Mg₂Ni₃O₈ (C2/m) was studied in r²SCAN+U, where its shear modulus equals 63 GPa and its Young's modulus equals 168 GPa.
Experimentally, F6PdRb2 (Fm-3m) has a volume of 17.48 Å³/atom (diffraction). F₆PdRb₂ (P6₃mc) was studied in r²SCAN+rVV10, where its volume equals 16.0 Å³ per atom.
Within PBE0, B₃Ca₅FO₉ (Cm) is found to have a formation energy of -3.11 eV per atom.
Within r²SCAN+rVV10, Bi₂MnZr₆ (P6̄2m) is found to have a volume of 22.4 Å³ per atom.
BiZn2O2(PO4) (Pnma) was studied in DD-RSH-CAM with spin-orbit coupling, where its computed excess of the least direct gap over the band gap by DD-RSH-CAM equals 0.00 eV.
Within Boltzmann equation in r²SCAN, antifluorite dimagnesium carbide is found to have a ratio of the best direction's lattice thermal conductivity to the worst's at 300 K by the Boltzmann equation in r2SCAN of 1.00, a lattice thermal conductivity in its worst direction at 300 K by the Boltzmann equation in r2SCAN of 30.70 W/(m K), a mean width of the phonons, as a share of their frequency, in r2SCAN at 300 K of 2.7 % and a mean lattice thermal conductivity at 300 K by the Boltzmann equation in r2SCAN of 30.70 W/(m K).
When Ga2O3 (C2/m) is measured, the thermal conductivity is 21 W/(m K) (β). Within Boltzmann equation in r²SCAN, monoclinic gallium(III) oxide is found to have a share of the lattice thermal conductivity that is tunnelling between modes at 300 K by the Boltzmann equation in r2SCAN of 1.76 %, a ratio of the best direction's lattice thermal conductivity to the worst's at 300 K by the Boltzmann equation in r2SCAN of 1.65, a lattice thermal conductivity in its worst direction at 300 K by the Boltzmann equation in r2SCAN of 13.49 W/(m K), a mean width of the phonons, as a share of their frequency, at 300 K by the Boltzmann equation in r2SCAN of 1.33 % and a mean lattice thermal conductivity at 300 K by the Boltzmann equation in r2SCAN of 17.52 W/(m K).
Within isotropic Eliashberg theory in r²SCAN, CuGe₃Sc₃ (C2/m) is found to have a superconducting temperature by isotropic Eliashberg theory in r2SCAN, with any correction for spin-orbit coupling of 0.0 K.